Calculations on CuVMoO6 (space group C2/m) with r2SCAN+U+rVV10 yield a calculated electronic band gap of 0.6 eV.
With HSEsol, we obtain for Rb6BaCa4Zr3O14 (space group C2) a calculated electronic band gap of 4.6 eV.
With r²SCAN, we obtain for Co9ZnGe2 (space group P6_3/mmc) a calculated electronic band gap of 0.0 eV.
In experiments on La2S3 (phase not stated), the band gap is 2.8 eV. Calculations on lanthanum sulfide (La2S3) (space group Ia-3) with r2SCAN+rVV10 yield a calculated electronic band gap of 2.8 eV.
In experiments on Zn3N2 (anti-bixbyite, Ia-3), the optical gap is 1.49 eV (direct; sputtered polycrystalline film with about 5 at.% oxygen, Tauc plot). With HSE, we obtain for Zn3N2 (space group R-3m) a calculated electronic band gap of 0.8 eV.
Calculations on Ni2SiP (space group Pnma) (no spin) with r²SCAN yield a calculated electronic band gap of 0.0 eV.
As measured, SrCu2O2 (I41/amd) has a band gap of 3.3 eV (298 K). Calculations on SrCu2O2 (space group C2/m) with HSE yield a calculated electronic band gap of 2.3 eV.
With r²SCAN, we obtain for CuMg2ScO4 (space group P-3m1) a calculated electronic band gap of 2.6 eV.
Calculations on Ba3Hf3O6(BO3)2 (space group P-62m) with HSE yield a calculated electronic band gap of 5.3 eV.
With HSE, we obtain for Ba4CaSiOTe2 (space group I4/mcm) a calculated electronic band gap of 1.2 eV.
Calculations on Bi2Se2S (space group Pnma) with HSE06+D3 yield a calculated electronic band gap of 1.4 eV.
Calculations on Hf2N2S (space group P-3m1) with HSE06 with spin-orbit coupling yield a calculated electronic band gap of 1.8 eV.
Calculations on Y10Ir3Pd27 (space group I4/m) with r²SCAN yield a calculated electronic band gap of 0.0 eV.
Calculations on Mg7Sn8GeF48 (space group R-3) with HSE yield a calculated electronic band gap of 4.6 eV.
Measurements on ScVO4 (I41/amd) find an optical gap of 3.49 eV (77 K, lowest band of the luminescence excitation spectrum). With HSE, we obtain for scandium vanadate (ScVO4) (space group Cmcm) a calculated electronic band gap of 4.7 eV.
Calculations on Ag2CuPSe4 (space group P1) (without spin polarization) with HSE06+D3 yield a calculated electronic band gap of 1.7 eV.
With r²SCAN, we obtain for Hf4Si3As5 (space group Pmm2) a calculated electronic band gap of 0.0 eV.
Calculations on As2S9 (space group P321) with r2SCAN+rVV10 yield a calculated electronic band gap of 2.3 eV.
Calculations on WBSe3 (space group R3m) with HSEsol yield a calculated electronic band gap of 1.9 eV.
In experiments on Al0.75Ga0.25N (alloy, wurtzite, P63mc), the band gap is 5.25 eV (film, 300 K, deep-UV photoluminescence). With HSE, we obtain for GaAl3N4 (space group Pm) a calculated electronic band gap of 5.0 eV.
With r2SCAN0, we obtain for Ca7Mg16GeF48 (space group P1) a calculated electronic band gap of 7.5 eV.
Calculations on K16Mo7O29 (space group Pm) with HSE yield a calculated electronic band gap of 2.4 eV.
With r2SCANh, we obtain for Ca23PbW7PoO48 (space group P1) a calculated electronic band gap of 2.8 eV.
In experiments on CuNb2O6 (phase not stated), the band gap is 1.9 eV (powder, p-type, solution combustion synthesis, calcined at 600 C). With r2SCAN+U+rVV10, we obtain for copper niobate (CuNb2O6) (space group P2_1/c) a calculated electronic band gap of 2.0 eV.
Calculations on chalcopyrite BeSiP2 with HSE06 with spin-orbit coupling yield a calculated electronic band gap of 1.9 eV.
With r²SCAN, we obtain for AgAu2Sc2InO6 (space group C2/m) a calculated electronic band gap of 1.4 eV.
With DD-RSH-CAM, we obtain for Ca5V4O15 (space group P321) a calculated electronic band gap of 3.7 eV.
With HSE, we obtain for ZnPSe2S (space group P-1) a calculated electronic band gap of 3.3 eV.
Calculations on Ag15InAl16Te8S24 (space group P1) with r2SCANh yield a calculated electronic band gap of 1.9 eV.
Calculations on Cs2Sc4O7 (space group P21/c) with r²SCAN yield a calculated electronic band gap of 4.3 eV.
Calculations on CoSc9Ga2Ta3Nb9O48 (space group P1) with HSE yield a calculated electronic band gap of 3.3 eV.
Calculations on Mn5O6(TeO3)2 (space group P-1) with r2SCAN+U+rVV10 yield a calculated electronic band gap of 1.1 eV.